HSE03 gives ZrIrSb (space group F-43m) (-3.6% biaxial strain in the (001) plane, other dimensions held) a theoretical lowest direct bandgap of 2.838 eV. Experiment gives unstrained ZrIrSb (F-43m) a smallest direct gap of 1.9 eV (powder, diffuse reflectance).

DFT-HSE06 gives MnAlSi (space group I4mm, No. 107) a theoretical lowest direct bandgap of 2.369 eV, a Hill shear modulus of 159.8 GPa, an aggregate Young's modulus Y (VRH) of 376.2 GPa, an elastic stiffness c11 of 360.0 GPa, an elastic stiffness c12 of 109.7 GPa and an elastic stiffness c13 of 124.3 GPa.

DFT-HSE06 predicts that GaAlAsSb (space group R3m) has a theoretical lowest direct bandgap of 0.481 eV.

PBE0 predicts that Hf2TiSiC4 (space group P3m1) (at 4 GPa) has a theoretical lowest direct bandgap of 2.461 eV.

HSEsol gives Ga2AlBAs4 (space group P-42m, No. 111) a theoretical lowest direct bandgap of 1.666 eV.

DFT-r2SCAN predicts that MgZn3Se3Te (space group R3m, No. 160) has a theoretical lowest direct bandgap of 1.237 eV.

DFT-HSE06 predicts that Zn2AlBiO6 (space group R3, No. 146) has a theoretical lowest direct bandgap of 2.614 eV.

DFT-r2SCAN predicts that Na4OBrI (space group I4mm, No. 107) has a theoretical lowest direct bandgap of 2.824 eV.

DFT-r2SCAN predicts that YScCu2O2S2 (space group P4mm) has a theoretical lowest direct bandgap of 1.827 eV.

DFT (LDA) gives Ba2GeO4 (barium orthogermanate) (space group I4/mmm, No. 139) (on the lattice of Ba2SnO4) a theoretical lowest direct bandgap of 2.324 eV.

DFT (LDA) gives α-PbO (space group P4/nmm) (-0.8% uniaxial strain along [100]) a theoretical lowest direct bandgap of 2.127 eV. Experiment gives unstrained PbO (P4/nmm) a smallest direct gap of 2.84 eV (300 K, optical absorption).

DFT-HSE06 gives MgIn2ZrN4 (space group I-42m) a theoretical lowest direct bandgap of 3.018 eV.